Computed values

According to DFT-PBEsol, Bi₂CuAg₅ (Pm) has a density of 11.08 g/cm³, a mean distance to the nearest neighbour of 2.823 Å, a lattice constant a of 5.468 Å, a lattice constant b of 4.671 Å, a lattice constant c of 6.008 Å and a β of the conventional cell of 94.78 °. At the PBE+D3(BJ) level, CsI₃ (I4/mmm) shows a mean Fermi velocity of 3.335 10⁵ m/s. According to PET-OMat-S (machine-learned potential), PtRu₂Co₃Si₃ (Amm2) has a lowest optical phonon at the zone centre (negative if imaginary) of -61.84 cm⁻¹. At the DFT-PBE level, TaZnLaSrO₆ (F4̄3m) shows a density of 7.179 g/cm³, a mean distance to the nearest neighbour of 2.161 Å, a lattice constant a of 8.074 Å and a mean distance from the Ta site to its 6 nearest neighbours of 1.978 Å. At the DFT-r2SCAN level, AlScO₃ (R3̄) (remark: without LO-TO splitting) shows a highest zone-center phonon of 709 cm⁻¹. At the DFT-r2SCAN level, CrSe (Fm3̄m) (at 3 GPa) shows a magnetic moment of 2.00 μB per atom. According to r²SCAN+rVV10, NbOCl3 (P42/mnm) (at 1.5 GPa) has a volume of 21.0 Å³ per atom. Experimentally, NbOCl3 (P42/mnm) at ambient pressure has a volume of 23.40 Å³/atom (diffraction). At the TPSS level, Ti₃La₄O₁₂ (R3̄) (remark: doubtful: it includes the strain energy of another functional's geometry) shows a formation energy of -3.42 eV per atom. According to PBE+D3, ordered ZnS₀.₅Se₀.₅ (Ima2) (remark: doubtful: it includes the strain energy of another functional's geometry) has an energy relative to the P-4m2 order of 1.606 meV/atom. According to r²SCAN+rVV10, ordered Mg₀.₇₅Zn₀.₂₅O (Pm3̄m) (remark: doubtful: it includes the strain energy of another functional's geometry) has an energy relative to the C2/m structure of 0.34 meV/atom. According to PET-OMat-S (machine-learned potential), ordered Mg₀.₇₅Zn₀.₂₅Se (P4̄3m) has a formation energy of -1.11 eV per atom. According to DFT (LDA), a 2D slab of Bi₂AsSb₃Se₄Te₅ (uniaxial Δa/a0 = -2.4%, with a the shortest lattice vector) has a lattice constant a of 3.992 Å, a lattice constant b of 21.45 Å, a mean distance to the nearest neighbour of 2.865 Å, a height between the outermost atoms of 7.152 Å, a shortest distance from Se to its first shell of neighbours of 2.770 Å and a longest distance from Se to its first shell of neighbours of 3.059 Å. At the PET-OMAD-S (machine-learned potential) level, ordered In₀.₅Ga₀.₅BN₂ (R3m) shows a lowest optical phonon at the zone centre (negative if imaginary) of 86.20 cm⁻¹. At the DFT-PBE level, SnPb₃S₂Se₂ (Pmmm) (uniaxial strain ∥ [100]: -2%) shows a calculated band gap of 0.00 eV. According to MACE-MPA-0 (machine-learned potential), WNb₄C₅ (R3̄m) has a formation energy of -0.40 eV per atom. According to DFT-PBEsol, ZrTa₃C₄ (Cmmm) has a density of states within about 0.2 eV of the Fermi level of 0.302 states/eV per atom. According to B3PW91, 3C-SiC (F4̄3m) has a calculated band gap of 2.80 eV. Experimentally, it has a band gap of 2.2 eV (3C, bulk). At the MACE-MPA-0 (machine-learned potential) level, HgSnSTe (R3m) shows a formation energy of -0.19 eV per atom. At the DFT-PBE level, PtNiCo2 (P4mm) shows a magnetic moment of 1.17 μB per atom. At the DFT-PBEsol level, LaLuTa2O8 (C2) (-1.2% biaxial strain in the (100) plane) shows an energy relative to the unstrained cell of 3.487 meV/atom and a mean in-plane stress, positive in tension of -3.547 GPa. According to DFT-PBE, CoNi2Si6 (I4/mmm) (+1% biaxial strain in the (110) plane, other dimensions held) has a density of states within about 0.2 eV of the Fermi level of 0.171 states/eV per atom, an energy relative to the unstrained cell of 2.603 meV/atom and a mean in-plane stress, positive in tension of 3.153 GPa. According to DFT-PBE, ordered CdSn₀.₅Si₀.₅N₂ (Pc) ([010], [001] shear strain component = +4.5%) has a mean distance to the nearest neighbour of 1.964 Å, a shortest distance from Cd to its first shell of neighbours of 2.238 Å and a longest distance from Cd to its first shell of neighbours of 2.411 Å. At the HSE06@PBE level, SnCl₄ (P2/c) (+0.8% isotropic strain within the (001) plane) shows a calculated smallest direct gap of 3.766 eV. At the RPBE level, VN (P63/mmc) shows a density of states within about 0.2 eV of the Fermi level of 0.369 states/eV per atom and a mean Fermi velocity of 2.811 10⁵ m/s. At the SevenNet-0 (machine-learned potential) level, NiCu₂S₃ (P6̄m2) shows a volume of 16.7 Å³ per atom. According to DFT-PBEsol, NaHS (P2₁/m) ([001], [010] shear strain component = +1.8%) has a lowest optical phonon at the zone centre (negative if imaginary) of 75.46 cm⁻¹. According to PBE+D3(BJ), ordered Cd₀.₅Zn₀.₅Se (P3m1) has a calculated smallest direct gap of 0.644 eV. When Cd0.5Zn0.5Se (alloy, F-43m) is measured, the band gap is 2.1 eV (experimental value quoted from Adachi's 2009 compilation). At the DFT-r2SCAN level, ordered In₀.₆Al₀.₄N (R3m) shows a volume of 13.5 Å³ per atom. At the DFT-PBE level, AgYO₂ (P6̄m2) (starting from the P6̄m2 structure) shows a formation energy of -1.95 eV per atom. At the r²SCAN+rVV10 level, MgSO (R3m) (-0.8% biaxial strain in the (0001) plane) shows a volume of 14.2 Å³ per atom. At the DFT-PBE level, CSi₂ (C2/m) shows a volume of 13.4 Å³ per atom. At the DFT-PBEsol level, VAsF (Cmmm) shows a density of states within about 0.4 eV of the Fermi level of 0.488 states/eV per atom and a largest spin moment on one atom of 1.577 μB.